First-principles data

MACE-MPA-0 (machine-learned potential) gives GaInO3 (R3m) (remark: doubtful: it relaxed to a cell whose proportions differ from the given one's by over 8%) a heat of formation of -1.57 eV atom⁻¹.
DFT-r2SCAN gives Al6GaP8Sc (P3m1) a calculated band gap of 1.39 eV.
DFT-r2SCAN gives Mn3FeAl4 (P4/mmm) an electronic DOS in a window of about ±0.2 eV centered on the Fermi energy of 0.581 states/eV per atom, a spin polarization near the Fermi level of -41.93 % and a highest spin magnetic moment among all atomic sites of 2.595 μ_B.
DFT-r2SCAN gives Ag5Mg4Ti (P4/mmm) a total magnetic moment per atom of 0.11 μB per atom.
optB88-vdW gives CGaV3 (Cmcm) an electronic DOS in a window of about ±0.2 eV centered on the Fermi energy of 0.632 states/eV per atom.
As measured, Cu2GeO4 (I41/amd) has an ordered moment of 0.89 μB (for Cu, 2 K, neutron powder diffraction). DFT-PBEsol predicts that Cu2GeO4 (C2/c) (remark: doubtful: it relaxed to a cell whose proportions differ from the given one's by over 8%) has a highest spin magnetic moment among all atomic sites of 0.547 μ_B.
DFT-PBEsol gives Cs2RbKCd4P4 (C2/m) (-1% biaxial strain in the (010) plane) a mh* (harmonic average over directions) of 0.082 mₑ, an E_strained − E_unstrained of 1.455 meV atom⁻¹ and a direction-averaged in-plane stress σip (positive for tension) of -0.666 GPa.
optB88-vdW gives AuNi2InSn4 (P-3m1) (+1% biaxial strain in the (11-20) plane) an electronic DOS in a window of about ±0.2 eV centered on the Fermi energy of 0.432 states/eV per atom.